hafnium titanium vanadium oxide HfTi2VO8 [No. 10] | PBEsol | lattice constant a: 4.618 Å | lattice constant b: 3.002 Å | lattice constant c: 9.253 Å | density: 5.866 g/cm³ | mean distance to the nearest neighbour: 1.952 Å | β of the conventional cell: 90.09 °
ordered GaSe0.5S0.5 [No. 160], [1-100]–[0001] shear strain: +1.12% | PBE+D3(BJ) (remark: without LO-TO splitting) | highest zone-center phonon: 331 cm-1 [experiment: unstrained GaSe0.5S0.5 (alloy, layered hexagonal, P63/mmc): highest zone-centre phonon = 340 cm⁻¹ (Raman spectroscopy)]
Si6O [No. 162] | rev-vdW-DF2 | formation energy: 0.29 eV/atom
manganese tin chloride MnSnCl6 [No. 146] | rev-vdW-DF2 | density: 3.175 g/cm³ | mean distance to the nearest neighbour: 2.480 Å | lattice constant a: 6.322 Å | lattice constant c: 17.51 Å | mean distance from the Sn site to its 6 nearest neighbours: 2.475 Å
TaAu3S2Te2 [No. 35], -1.6% (010) biaxial strain | LDA | calculated smallest direct gap: 1.048 eV
rock-salt SnP | PBE | density: 5.691 g/cm³ | mean distance to the nearest neighbour: 2.795 Å | lattice constant a: 5.590 Å | mean distance from the P site to its 6 nearest neighbours: 2.795 Å [experiment: density = 5.86 g/cm³ (NaCl type, high-pressure phase quenched to ambient, powder X-ray diffraction), a = 5.536 Å (NaCl type, high-pressure phase quenched to ambient, powder X-ray diffraction)]
GeSi3 [R3m], at 2 GPa | GFN1-xTB (tight binding) | volume: 22.0 Å³/atom
cubic TiPbO3 [No. 221] | PBE | lowest optical phonon at the zone centre (negative if imaginary): -186.7 cm⁻¹
Au-Cd-In-Sn compound Au2CdInSn [No. 187] | PBEsol | lattice constant a: 4.408 Å | lattice constant c: 13.38 Å | density: 10.91 g/cm³ | mean distance to the nearest neighbour: 2.790 Å
Hf2Ba2P3F3 [No. 187] | PET-MAD-S 1.6 (machine-learned potential) (remark: without LO-TO splitting) | highest zone-center phonon: 364 cm-1
lead tin molybdenum oxide PbSnMoO6 [No. 149] | GW (G0W0 from PBE) | calculated band gap: 1.98 eV
rock-salt YN [Fm-3m], -0.8% uniaxial strain along [110] | PET-OMat-S+D3(BJ) (machine-learned potential) (remark: without LO-TO splitting) | highest zone-center phonon: 203 cm-1
copper sulfide CuS [No. 216] | PBEsol | bulk modulus: 97 GPa
MoW3Se3Te5 [No. 6], +1.6% [010] uniaxial strain | r2SCAN+D3(BJ) | lattice constant a: 6.158 Å | lattice constant b: 3.459 Å | lattice constant c: 13.72 Å | density: 8.665 g/cm³ | mean distance to the nearest neighbour: 2.633 Å | shortest distance from Se to its first shell of neighbours: 2.517 Å
zirconium titanium tungsten nitride ZrTiWN3 [No. 156] | PBE | density of states within about 0.2 eV of the Fermi level: 0.446 states/eV per atom
V2W3C2N3 [Pm] | LDA | density of states within about 0.2 eV of the Fermi level: 0.198 states/eV per atom
Sn2CGe [P3m1] | PBE | shear modulus (Hill average): 34.50 GPa | Young's modulus (Hill average): 87.35 GPa | elastic constant C11: 104.1 GPa | elastic constant C12: 42.83 GPa | elastic constant C13: 31.50 GPa | elastic constant C33: 142.6 GPa
TiSiO4 [Cmmm] | revPBE | hole mass (harmonic mean over directions): 1.911 m_e
SnPtSSe3 [P3m1] | r2SCAN (remark: doubtful: it includes the strain energy of another functional's geometry) | formation energy: -0.43 eV/atom
Hg2Cd2S3Se [No. 156], +2% (10-10) biaxial strain | r2SCAN | lowest optical phonon at the zone centre (negative if imaginary): 21.71 cm⁻¹
SnSi6Ge7 [No. 5], +1% (100) biaxial strain, out-of-plane dimension fixed | PBE | calculated band gap: 0.48 eV
MnP-type NiSi [Pnma], +2.4% biaxial strain in the (100) plane | r2SCAN | density of states within about 0.2 eV of the Fermi level: 0.281 states/eV per atom | energy relative to the unstrained cell: 12.82 meV/atom | mean in-plane stress, positive in tension: 7.040 GPa
Al2ZnO4 spinel [No. 227], +3% (001) biaxial strain | GLLB-SC | electron effective mass: 0.38 m_e
scandium indium aluminum oxide ScInAl2O6 [No. 164] | PBE | electron effective mass: 0.44 m_e